DFT results

Task: estimate the DFT-PBEsol result for AgCrHfS4 (space group P2/m) (-0.8% uniaxial strain along [100]).
Answer: lattice constant a 5.958 Å, lattice constant b 3.543 Å, lattice constant c 6.374 Å, density 5.760 g/cm³, mean distance to the nearest neighbour 2.453 Å and shortest distance from Hf to its first shell of neighbours 2.500 Å

Q: What does AM05 give for FeCoB2 (space group Pmn21, no. 31) (remark: doubtful: it includes the strain energy of another functional's geometry)?
A: The formation energy is -0.4 eV per atom.

Task: estimate the DFT-r2SCAN result for TiSiC2 (space group P3m1, no. 156).
Answer: formation energy 0.3 eV per atom

As measured, unstrained BaTiO3 (Pm-3m) has a volume of 13.61 Å³/atom (diffraction).
Q: What does DFT-PBEsol give for cubic BaTiO3 (space group Pm-3m, no. 221) (under biaxial strain of -4.5% in the (110) plane)?
A: The volume is 12 Å³ per atom.